First-principles data

Os2 Si2 Sr1 (space group I4/mmm) / r2SCAN / net magnetic moment 0.00 μB per atom
Au2 Cd1 S4 Sn1 (space group P2/c), temperature: 300 / Boltzmann equation in the hybrid HSE06 / mean lattice thermal conductivity at 300 K by the Boltzmann equation in HSE06 3.65 W/(m K) / lattice thermal conductivity in HSE06 at 300 K in the worst direction 1.81 W/(m K) / ratio of the lattice thermal conductivity in HSE06 at 300 K in the best direction to that in the worst 3.5 / mean width of the phonons, as a share of their frequency, in HSE06 at 300 K 2.7 % / share of the lattice thermal conductivity that is tunnelling between modes at 300 K by the Boltzmann equation in HSE06 4.76 %
Li2 Na1 Sn1 (space group Fm-3m), compare: mixture / LDA against the same mixture relaxed again / energy in LDA above the mixture of its competing phases 30 meV per atom
La4Sb3 (space group I4/mmm) / PBEsol / shear modulus 29 GPa / Young's modulus 74 GPa
Cr1 N2 Rb1 (space group Fd-3m) / PBEsol / formation energy -0.56 eV per atom
Lu2 O7 Pb4 (space group Iba2) / r2SCAN / bulk modulus 23 GPa
thallium(I) metaborate (space group P41) / r2SCAN / net magnetic moment 0.00 μB per atom
Al4 Ba6 O15 Y2 (space group P2/c) / r2SCAN / formation energy -3.33 eV per atom
beryllium telluride (space group P63mc) / r2SCAN / bulk modulus 59 GPa [experiment: BeTe (F-43m): bulk modulus 66.8 GPa]
Ca5 O13 Ti4 (space group Cmc21) / r2SCAN / net magnetic moment 0.00 μB per atom
Be3PtTe4 (space group P42/mmc), temperature: 300 / Boltzmann equation in r2SCAN+rVV10 / mean lattice thermal conductivity at 300 K by the Boltzmann equation in r2SCAN 23.35 W/(m K) / lattice thermal conductivity in r2SCAN with dispersion forces at 300 K in the worst direction 7.93 W/(m K) / ratio of the lattice thermal conductivity in r2SCAN with dispersion forces at 300 K in the best direction to that in the worst 3.9 / mean width of the phonons, as a share of their frequency, in r2SCAN with dispersion forces at 300 K 0.3 % / share of the lattice thermal conductivity that is tunnelling between modes at 300 K by the Boltzmann equation in r2SCAN 0.67 %
Gd3 Ge4 Nd1 O14 (space group R-3m) / r2SCAN (remark: 4f moments left out; the magnetic order is undecided) / net magnetic moment 0.32 μB per atom
Cd4 S3 Se1 (space group P-4m2) / r2SCAN+rVV10 / formation energy -0.77 eV per atom
Fe10 Hf1 Sb8 Ta7 (space group R3m) / r2SCAN / largest atomic moment 2.14 μB / magnetisation 0.13 T / size of the spin polarisation at Fermi level 80 % / lead of parallel spins over the best other order 14 meV per magnetic atom
Al1 Ga1 Ni2 (space group P-6m2), spin-orbit: if heavy / r2SCAN / phonon-limited resistivity at 300 K along the best direction 3.22 μΩ cm / ratio of the highest to the lowest resistivity by direction 7.70 / phonon-limited resistivity at 77 K by Ziman's formula in r2SCAN, with any correction for spin-orbit coupling 0.87 μΩ cm / rise of the phonon-limited resistivity with temperature at 300 K in r2SCAN, with any correction for spin-orbit coupling 0.384 % per K / Drude lifetime of the electrons at 300 K in r2SCAN, with any correction for spin-orbit coupling 22.5 fs / plasma energy in r2SCAN, with any correction for spin-orbit coupling 5.33 eV
Ga1 Li1 O4 Zn2 (space group I-42m), temperature: 300 / Boltzmann equation in r2SCAN / mean lattice thermal conductivity at 300 K by the Boltzmann equation in r2SCAN 24.39 W/(m K) / lattice thermal conductivity in r2SCAN at 300 K in the worst direction 22.3 W/(m K) / ratio of the best direction's lattice thermal conductivity to the worst's at 300 K by the Boltzmann equation in r2SCAN 1.28 / mean width of the phonons, as a share of their frequency, at 300 K by the Boltzmann equation in r2SCAN 1.03 % / share of the lattice thermal conductivity that is tunnelling between modes at 300 K by the Boltzmann equation in r2SCAN 0.69 %
S4 Sn1 Zn2 (space group I-42m) / r2SCAN / density 3.98 g/cm³ / energy above competing phases 42 meV/atom / cohesive energy 3.30 eV/atom
Cu5 O8 V2 (space group P-1) / r2SCAN+U / bulk modulus 54 GPa
Nb1 V1 Zn1 Zr2 (space group I4mm) / PBEsol / formation energy -0.07 eV per atom
In2 Ir1 Mg2 Rh1 (space group P42/nnm), (100) surface / LDA / surface energy 1.60 J/m²
Ag1 Cd3 (space group Fm-3m), (211) surface / r2SCAN / surface energy 0.58 J/m²
LiTl2FeF6 (space group Fm-3m), (331) surface / r2SCAN / surface energy 0.33 J/m²
tin hexathiohypodiphosphate (space group R-3), (10-14) surface / r2SCAN+rVV10 / surface energy 0.21 J/m²
Ga2 In1 Os1 (space group P-421m) / r2SCAN+rVV10 / shear modulus 72 GPa / Young's modulus 183 GPa
δ-hafnium(III) nitride / r2SCAN / shear modulus 166 GPa / Young's modulus 416 GPa [experiment: shear modulus 141 GPa (isotropic average), Young's modulus 530 GPa (fcc)]
Nb1 Ti2 (space group P-3m1) / r2SCAN+rVV10 / volume 17.4 Å³ per atom
Al1 Mg2 Na2 O12 P3 (space group Iba2), (110) surface / r2SCAN (remark: perhaps lowered by a distortion) / surface energy 1.23 J/m²
Cs2In2TeS3 (space group Cm) / r2SCAN+rVV10 with the gap of HSE06, with independent particles / film's extinction coefficient k at 193 nm 1.53 / film's refractive index n at 193 nm 2.14
Ca1 Se2 Si2 (space group P-3m1), (10-12) surface / r2SCAN+rVV10 / surface energy 0.82 J/m²
Bi7Ga2O11 (space group Cc) / r2SCAN / least plasma energy over polarisations 0.04 eV / ratio of the second-greatest to the greatest of the three principal plasma energies 0.99 / share of sunlight that a flat surface absorbs 72 % / transmittance of daylight through a film 200 nm thick 4 % / plasmonic quality −ε1/ε2 at 555 nm 0.00 / reflectance at 555 nm 24 %
Ge1 Nb1 O6 Sb1 (space group P3) / r2SCAN+rVV10 / formation energy -2.07 eV per atom
HgCl2 (space group Pnnm) / r2SCAN / volume 28.4 Å³ per atom [experiment: HgCl2 (Pnma): volume 27.37 Å³/atom (diffraction)]